Simulation summary

YAlO3 in R32
functional: HSE06@PBE
calculated maximum bandgap in the neighbourhood of the Fermi energy: 5.902 eV
calculated HOMO-LUMO gap: 5.902 eV

HfNb8N9 in I41md, dopants far apart
functional: vdW-DF-cx
calculated maximum bandgap in the neighbourhood of the Fermi energy: 0.271 eV
calculated HOMO-LUMO gap: 0.000 eV

CrO3 in Ama2
functional: LDA
calculated maximum bandgap in the neighbourhood of the Fermi energy: 1.909 eV
calculated HOMO-LUMO gap: 1.909 eV
observed: optical gap 2.0 eV (crystalline)

SnSiO4 in Cmmm
functional: HSE06@PBE
calculated maximum bandgap in the neighbourhood of the Fermi energy: 3.666 eV
calculated HOMO-LUMO gap: 3.666 eV

ordered In1.5Al0.5O3 in R3
functional: PBE0@PBE
calculated maximum bandgap in the neighbourhood of the Fermi energy: 3.759 eV
calculated HOMO-LUMO gap: 3.759 eV

LiCl in R-3m, S substituting for Cl, under +1% of biaxial strain in the (111) plane, 6.25% S
functional: SCAN
calculated maximum bandgap in the neighbourhood of the Fermi energy: 5.368 eV
calculated HOMO-LUMO gap: 1.038 eV
observed: undoped LiCl (rock salt, Fm-3m): band gap 9.4 eV (mostly low-temperature values)

In4Ga3P6As in Cm
functional: PBE
calculated maximum bandgap in the neighbourhood of the Fermi energy: 0.746 eV
calculated HOMO-LUMO gap: 0.746 eV

Sb2SeTe2, neutral Sb vacancy defect (Vac_{Sb}) in a sheet, 35-atom supercell
functional: HSEsol
calculated maximum bandgap in the neighbourhood of the Fermi energy: 0.858 eV
calculated HOMO-LUMO gap: 0.075 eV
largest atomic spin magnetic moment: 0.205 μB

Si2N2O in Cmc21, B substituting for Si, 1 in 12
functional: PBE+D3(BJ)
calculated maximum bandgap in the neighbourhood of the Fermi energy: 5.353 eV
calculated HOMO-LUMO gap: 0.044 eV

CuHFCl in R3m, Cu-site Co (Co_{Cu}), (0001) biaxial strain ε∥ = -1% (ordered-cell indexing), 1 of 8 sublattice sites
functional: PBE0
remark: doubtful
calculated maximum bandgap in the neighbourhood of the Fermi energy: 2.587 eV

wurtzite AlAs in P63mc
functional: BLYP
calculated maximum bandgap in the neighbourhood of the Fermi energy: 2.067 eV
calculated HOMO-LUMO gap: 2.067 eV
observed: AlAs (cubic, F-43m): band gap 2.16 eV (indirect)

ordered Hf0.5Zr0.5GeO4 in I-4, neutral Ge vacancy defect (Vac_{Ge}) (site 2 of 2), 24-atom supercell
functional: PBE
calculated maximum bandgap in the neighbourhood of the Fermi energy: 4.064 eV
calculated HOMO-LUMO gap: 0.000 eV

sanmartinite (ZnWO4), neutral O vacancy defect (Vac_{O}) (3-fold site), 24-atom supercell
functional: HSE06@PBE
calculated maximum bandgap in the neighbourhood of the Fermi energy: 2.384 eV
calculated HOMO-LUMO gap: 2.384 eV

β-Mn2V2O7, Mn-site Fe (Fe_{Mn}), 1 out of 6
functional: HSE06
remark: not the ground state; doubtful
calculated maximum bandgap in the neighbourhood of the Fermi energy: 0.979 eV
observed: undoped Mn2V2O7 (beta, monoclinic thortveitite-like, C2/m): band gap 1.75 eV (powder, UV-vis diffuse reflectance)

M-YTaO4 in C2/c, neutral O vacancy (3-fold site), 24-atom cell
functional: HSE06@PBE
calculated maximum bandgap in the neighbourhood of the Fermi energy: 3.448 eV
calculated HOMO-LUMO gap: 2.322 eV
observed: undoped YTaO4 (C2/c): band gap 5.0 eV (transmittance)

LaY3O6 in P3m1, neutral O self-interstitial (O_{i}), 30-atom supercell
functional: r2SCAN
calculated maximum bandgap in the neighbourhood of the Fermi energy: 4.312 eV
calculated HOMO-LUMO gap: 4.312 eV